DFT results

Q: What does HSE12 give for PbGe$_2$Te$_3$ (Cm, No. 8)?
A: The calculated minimum direct band gap is 1.136 eV.

Task: estimate the B1WC result for 3R-MoTe$_2$ (R3m, No. 160).
Answer: calculated minimum direct band gap 1.762 eV
Measurements on MoTe2 (P63/mmc) find a smallest direct gap of 1.06 eV (roughly, as the A exciton's energy, at an unstated temperature, by spectroscopic ellipsometry, on exfoliated multilayer flakes).

Q: What does DFT-LDA give for Ag2CdGeTe2Se2 (C2) (-0.75% biaxial strain in the (100) plane) (remark: doubtful: the gap is so narrow that the bands may be crossed or inverted)?
A: The calculated minimum direct band gap is 0.040 eV.

Task: estimate the HSE06+D3(BJ) result for ZrSn$_2$S$_6$ (R-3, No. 148).
Answer: calculated minimum direct band gap 1.717 eV

Task: estimate the HSE result for Ba$_2$AgP (R-3m, No. 166).
Answer: calculated minimum direct band gap 1.325 eV

Task: estimate the PBE0 result for InGaS$_2$ (C2/c, No. 15).
Answer: calculated minimum direct band gap 1.772 eV

Q: What does HSE give for SnAs$_2$Se$_4$ (R-3m, No. 166)?
A: The calculated minimum direct band gap is 0.710 eV and the harmonic mean of the directional hole effective masses is 0.252 m_e.

Task: estimate the DD-PBE0 result for MgCdZn2Se4 (Pmm2).
Answer: calculated minimum direct band gap 2.411 eV